First-principles data

At the DFT-PBEsol level, a neutral Sn vacancy (next to 3 Si and 1 Sn) in Sn3GeSi12 (space group Cm) (32-atom cell) (remark: doubtful: it relaxed to a cell whose proportions differ from the given one's by over 8%) shows a density of states within about 0.4 eV of the Fermi level of 0.168 states/eV per atom.
At the HSE12s level, Au3Ag7Ga (space group P3, no. 143) shows a density of states within about 0.4 eV of the Fermi level of 0.242 states/eV per atom.
According to DFT-r2SCAN, Tl2O (space group R-3m, no. 166) has a computed widest gap near the Fermi level of 0.821 eV and a computed gap between filled and empty levels of 0.821 eV.
At the DFT-PBEsol level, wurtzite HgTe (space group P63mc) shows a volume of 34.6 Å³ per atom. Experiment gives HgTe (F-43m) a volume of 33.70 Å³/atom (diffraction).
According to DFT-r2SCAN, a Ga_{V} center in TaV2 Laves phase (space group Fd-3m, no. 227) (1-in-16 replacement) has a density of states within about 0.4 eV of the Fermi level of 0.931 states/eV per atom.
According to PBEsol+DMFT, Bi substituting for V in VPd3 (space group Pm-3m) (1 in 8) (remark: not the ground state) has a largest lasting moment of a d shell in the paramagnet of 2.079 μB and a largest instantaneous moment of a d shell of 2.617 μB.
According to DFT-PBEsol, a Pd_{Si} center in Fe2Si (space group P-3m1, no. 164) (1-in-12 replacement) has a density of states within about 0.4 eV of the Fermi level of 0.771 states/eV per atom, a spin polarisation near the Fermi level of 18.48 %, a net spin moment of the cell of 25.91 μB and a largest spin moment on one atom of 2.518 μB.
At the DFT-HSE06 level, a neutral Vac_{Cu} center in NbVCu2Ge4 (space group P4mm, no. 99) (32-atom supercell, referenced to the pure elements) (remark: doubtful: it includes the strain energy of another functional's geometry) shows a formation energy of 0.85 eV.